[DFT-PBEsol] VPdAu (I4mm), (100) surface, 11.0 Å film: calculated band gap Eg = 0.0 eV
[DFT-HSE06] CuMgCa (Pbcm): calculated band gap Eg = 0.0 eV
[DFT (LDA)] TaSn2 (Fddd), (010) surface, 9.8 Å film: calculated band gap Eg = 0.0 eV
[DFT-HSE06] NiRu₃Mo₂ (P3m1), (112̄0)-oriented surface, 4.1 Å film: calculated band gap Eg = 0.0 eV
[DFT-PBEsol] PdBaSbO₆ (P312), (112̄0)-oriented surface, 5.3 Å film: calculated band gap Eg = 0.0 eV
[DFT-HSE06] Cu₂CaSi (R3̄m), (101̄0)-oriented surface, 7.1 Å film: calculated band gap Eg = 0.0 eV
[DFT-HSE06] PdPtHfMg (F4̄3m), (110)-oriented surface, 11.4 Å film: calculated band gap Eg = 0.0 eV
[DFT-HSE06] LaSn (Cmcm), (001) surface, 13.2 Å film: calculated band gap Eg = 0.0 eV
[DFT-HSE06] SnPb₂Mg₂S₅ (R3̄m): calculated band gap Eg = 0.4 eV
[HSE12s] NiRh₂Co₅ (Cm): calculated band gap Eg = 0.0 eV
[HISS] ordered Cs₀.₂₅Rb₀.₇₅Au (R3̄m): calculated band gap Eg = 0.6 eV
[DFT-HSE06] Ag₅Pt (P6̄2m), (101̄0)-oriented surface, 12.8 Å film: calculated band gap Eg = 0.0 eV
[HSEsol] ordered Cd₀.₈Hg₀.₂Se (I4̄m2), (100)-oriented surface, 6.5 Å film: calculated band gap Eg = 2.0 eV
[DFT-HSE06] AuYO (P4/nmm), (100)-oriented surface, 7.6 Å film: calculated band gap Eg = 0.9 eV
[DFT-HSE06] SrRuP (P4/nmm), (100) surface, 6.0 Å film: calculated band gap Eg = 0.0 eV
[HSE06+D3] SnSSe (C2/c), 2D slab, 2 layers: calculated band gap Eg = 1.9 eV; vs experimental value: SnSSe (alloy, P-3m1): band gap = 1.59 eV (nanostructure, diffuse reflectance)
[DFT-HSE06] In2AlBSb4 (Cm), (010) surface, 4.3 Å film: calculated band gap Eg = 1.7 eV
[DFT-HSE06] NiRhMo₂ (Pmmm), (110)-oriented surface, 6.6 Å film: calculated band gap Eg = 0.0 eV
[HISS] MoV₁₀ (C2/m), (001)-oriented surface, 11.2 Å film: calculated band gap Eg = 0.0 eV
[HSEsol] celestine (SrSO₄), (001)-oriented surface, 6.9 Å film: calculated band gap Eg = 6.9 eV
[HISS] CuNi₆Al (P4/mmm): calculated band gap Eg = 0.0 eV
[DFT-HSE06] FeMnGe (Pnma): calculated band gap Eg = 0.0 eV
[DFT-HSE06] Sn₃Pd₄Mg₂, (001)-cut slab, about 9 Å thick ({0001} on the underlying hexagonal axes): calculated band gap Eg = 0.0 eV
[DFT-HSE06] GaRuMg, (110)-cut slab, about 14 Å thick, with Sn for the outermost Ga: calculated band gap Eg = 0.0 eV
[DFT-PBEsol] Pt5LiAg2 (Fmmm) (remark: doubtful: it relaxed to a cell whose proportions differ from the given one's by over 8%): calculated band gap Eg = 0.0 eV
[HSE12s] NiSrF₄, (010)-cut slab, about 7 Å thick (on the ordered crystal's own axes), with Cl for the outermost F: calculated band gap Eg = 6.3 eV
[HISS] Cu₂ScSi (Cmcm), (001)-oriented surface, 9.5 Å film: calculated band gap Eg = 0.0 eV
[DFT-HSE06] IrPt3Ni3 (R-3), (0001) surface, 8.6 Å film: calculated band gap Eg = 0.0 eV
[DFT-PBEsol] WSi₂C₃ (Imm2), (100)-oriented surface, 9.1 Å film: calculated band gap Eg = 0.0 eV
[DFT-HSE06] Al₆Ni (R3̄): calculated band gap Eg = 0.0 eV
[DFT-HSE06] Au₄Sc (I4/m), (001)-oriented surface, 6.0 Å film: calculated band gap Eg = 0.0 eV
[DFT-HSE06] perovskite CoNaF₃, (100)-oriented surface, 5.6 Å film (remark: not the ground state): calculated band gap Eg = 4.6 eV